Calculated properties

Sc<sub>2</sub>Al (space group P6<sub>3</sub>/mmc)
functional: PET-OMat (a learned potential that was trained on PBE), at its own relaxed structure and not DFT's
E<sub>f</sub>: -0.4 eV per atom

L12 YPd3 (space group Pm-3m)
functional: BEEF-vdW
E<sub>f</sub>: -0.9 eV per atom
measured: formation enthalpy -316 kJ/mol (direct synthesis calorimetry)

Na<sub>2</sub>In<sub>2</sub>SiS<sub>6</sub> (space group Cc)
functional: rev-vdW-DF2
E<sub>f</sub>: -0.9 eV per atom

K3NaSn3Se8 (space group P4/nbm)
functional: r2SCAN0
E<sub>f</sub>: -1.0 eV per atom

fluorite CdF2 (space group Fm-3m)
functional: r2SCANh
E<sub>f</sub>: -2.5 eV per atom
measured: formation enthalpy -700 kJ/mol (298 K, thermochemical tables)

HgCdSBr (space group Cmmm)
functional: PBEsol
E<sub>f</sub>: -0.3 eV per atom

zirconium trichloride (space group P6<sub>3</sub>/mcm)
functional: PET-OMATPES (a learned potential that was trained on r2SCAN), at its own relaxed structure and not DFT's
E<sub>f</sub>: -2.1 eV per atom
measured: ZrCl3 (phase not stated): formation enthalpy -171 kcal/mol, or -1.85 eV/atom (298 K)

H-phase Ti<sub>2</sub>AlN
functional: rVV10
E<sub>f</sub>: -1.2 eV per atom

nickel orthoborate (space group Pnnm)
functional: r2SCAN+rVV10
E<sub>f</sub>: -1.9 eV per atom

Cr3C2 (space group Pnma)
functional: BEEF-vdW, with its ensemble's spread
E<sub>f</sub>: -0.1 eV per atom
measured: formation enthalpy -87.8 kJ/mol, or -0.182 eV/atom (orthorhombic, 298 K)

topaz-OH (Al<sub>2</sub>SiO<sub>4</sub>(OH)<sub>2</sub>) (space group Pnma)
functional: rev-vdW-DF2
E<sub>f</sub>: -2.5 eV per atom

double perovskite barium zinc tungstate
functional: revTPSS
E<sub>f</sub>: -2.5 eV per atom

orpiment (As2S3) (space group P21/c)
functional: r2SCAN-L
E<sub>f</sub>: -0.2 eV per atom
measured: formation enthalpy -85.8 kJ/mol (α, orpiment, 298.15 K)

CuHg(SeO3)2 (space group P21/c)
functional: BLYP
remark: it relaxed far from the starting structure
E<sub>f</sub>: -0.6 eV per atom

cerium hexaboride (space group Pm-3m)
functional: RPBE
E<sub>f</sub>: -0.5 eV per atom
measured: formation enthalpy -351.6 kJ/mol (298 K)

Eu<sub>3</sub>Sb<sub>4</sub>S<sub>9</sub> (space group Pnma)
functional: PBEsol
E<sub>f</sub>: -1.0 eV per atom

magnesium aluminum oxide spinel
functional: r2SCAN
E<sub>f</sub>: -3.3 eV per atom
measured: formation enthalpy -553 kcal/mol, or -3.43 eV/atom (spinel, 298 K)

anatase titania
functional: RPBE
E<sub>f</sub>: -2.9 eV per atom
measured: formation enthalpy -939.7 kJ/mol (anatase, 298 K)

LiCa<sub>3</sub>OsO<sub>6</sub> (space group R-3c)
functional: rev-vdW-DF2
E<sub>f</sub>: -2.5 eV per atom

CsYCdSe<sub>3</sub> (space group Cmcm)
functional: PBE0
E<sub>f</sub>: -1.6 eV per atom

orthorhombic zinc germanium nitride
functional: SCAN
E<sub>f</sub>: -0.3 eV per atom

claudetite (arsenic(III) oxide)
functional: optB88-vdW
E<sub>f</sub>: -1.3 eV per atom
measured: formation enthalpy -654.8 kJ/mol (monoclinic (claudetite), 298 K)

LaPO4 (space group P21/c)
functional: vdW-DF-cx
E<sub>f</sub>: -3.1 eV per atom
measured: formation enthalpy -1994 kJ/mol (powder, 298 K, oxide melt solution calorimetry)

NaCl-type yttrium monosulfide
functional: HSE06+D3
E<sub>f</sub>: -2.4 eV per atom

BaCrO4 (space group Pnma)
functional: r2SCAN0
E<sub>f</sub>: -2.3 eV per atom
measured: formation enthalpy -1428 kJ/mol (298 K)

hexagonal Sc<sub>3</sub>In (space group P6<sub>3</sub>/mmc)
functional: MS2
E<sub>f</sub>: -0.3 eV per atom

delta-titanium dihydride (space group Fm-3m)
functional: PBEsol
E<sub>f</sub>: -0.6 eV per atom
measured: formation enthalpy -140 kJ/mol

molybdenum pentafluoride (space group C2/m)
functional: r2SCANh
E<sub>f</sub>: -2.7 eV per atom
measured: formation enthalpy -1387.4 kJ/mol (monoclinic, 298 K)

CaC2-type cerium dicarbide
functional: LDA
E<sub>f</sub>: -0.1 eV per atom
measured: formation enthalpy -97.1 kJ/mol (tetragonal, 298 K)

NbCo3 (space group P63mc)
functional: PBE0
E<sub>f</sub>: 0.0 eV per atom
measured: NbCo3 (phase not stated): formation enthalpy -14.1 kcal/mol (298 K)

n = 2 Ruddlesden–Popper Sr<sub>3</sub>Ti<sub>2</sub>O<sub>7</sub>
functional: vdW-DF2
E<sub>f</sub>: -3.4 eV per atom

CrB-type ScSi (space group Cmcm)
functional: BEEF-vdW
E<sub>f</sub>: -0.8 eV per atom